Calculated properties

formula & symmetry & experiment & method & result \\
\hline
SrNi₂GaSi & I4mm & - & PET-OMat-S (machine-learned potential) & C44 28.37 GPa \\
WTiV₂O₈ & Pm & - & DFT-PBE & ΔH_f -2.44 eV/atom \\
Li2RhAl & F-43m & a = 6.011 Å (diffraction) & DFT-r2SCAN & lattice parameter along the a axis 5.956 Å; mass density 4.521 g cm⁻³; avg. NN distance r_NN 2.579 Å; shortest Li–X distance (X in the first shell) 2.579 Å; distance from Li to its farthest first-shell neighbor 2.579 Å \\
SMoO₆ & P4/mbm & SMoO6 (C2/c): volume 14.02 Å³/atom (diffraction) & DFT-PBEsol & V/N 10.7 Å³/atom \\